Formula & Symmetry & experiment & Theory & Mean atomic volume [Å^3/atom] \\
\hline
HfNb6Mo2 & C2/m & - & DFT-r2SCAN & 17.8 \\
Fe2CoSn & F-43m & - & DFT-r2SCAN & 13.3 \\
Ca$_8$Nb$_7$SbO$_{32}$ & P1, No. 1 & - & DFT-r2SCAN & 14.1 \\
Mn-Co-Al compound Mn$_2$Co$_3$Al & Cmmm, No. 65 & - & DFT-r2SCAN & 11.4 \\
ZrMoN & P4/nmm & - & DFT-r2SCAN & 13.5 \\
ordered Sc$_2$Se$_{0.5}$S$_{2.5}$ & Cm, No. 8 & - & DFT-r2SCAN & 21.9 \\
Cu$_3$MnBr$_6$O$_{18}$ & P$\bar{1}$, No. 2 & - & DFT-r2SCAN & 14.1 \\
CaSnSe2 & R-3m & - & DFT-r2SCAN & 27.2 \\
DyMo$_4$Tc$_2$Se$_8$ (dysprosium molybdenum technetium selenide) & P$\bar{1}$, No. 2 & - & DFT-r2SCAN & 20.3 \\
NdNiGe$_3$ (neodymium nickel germanide) & Cmmm, No. 65 & - & DFT-r2SCAN & 18.7 \\
Pt$_3$Sb (platinum antimonide) & I4/mmm, No. 139 & - & DFT-r2SCAN & 16.8 \\
Ca2BeN2 & I4/mmm & - & DFT-r2SCAN & 14.4 \\
CdC2N2H10Cl4 & P21/c & volume 12.13 Å³/atom (298 K, diffraction) & r²SCAN+D4 & 12.1 \\
K$_2$CuSb (potassium copper antimonide) & Cmcm, No. 63 & - & r²SCANh & 32.5 \\
C15 HfW2 & Fd-3m & volume 18.08 Å³/atom (diffraction) & DFT-r2SCAN & 18.2 \\
BaInP & Pnma & - & DFT-r2SCAN & 30.3 \\
GdTe3 & Cmcm & - & optB88-vdW & 31.1 \\
Sr6Si2O & P21/c & - & DFT-r2SCAN & 31.5 \\
CuZn$_{15}$Sn$_{16}$Sb$_{32}$ (copper zinc tin antimonide) & P$\bar{4}$, No. 81 & - & HSEsol & 30.7 \\
CaAg & Pm-3m & CaAg (Cmcm): volume 27.05 Å³/atom (diffraction) & DFT-r2SCAN & 25.0 \\
Ir$_2$Ti$_6$NiSr$_7$O$_{24}$ & P1, No. 1 & - & DFT-HSE06 & 11.9 \\
HgInGaO$_4$ (mercury indium gallium oxide) & Imma, No. 74 & - & DFT-r2SCAN & 12.9 \\
Fe2Co3 & I4/mmm & - & OFR2 & 11.0 \\
NdCrO$_4$ (neodymium chromate(V)) & I4$_1$/amd, No. 141 & volume 14.26 Å³/atom (diffraction) & r²SCAN+U & 14.3 \\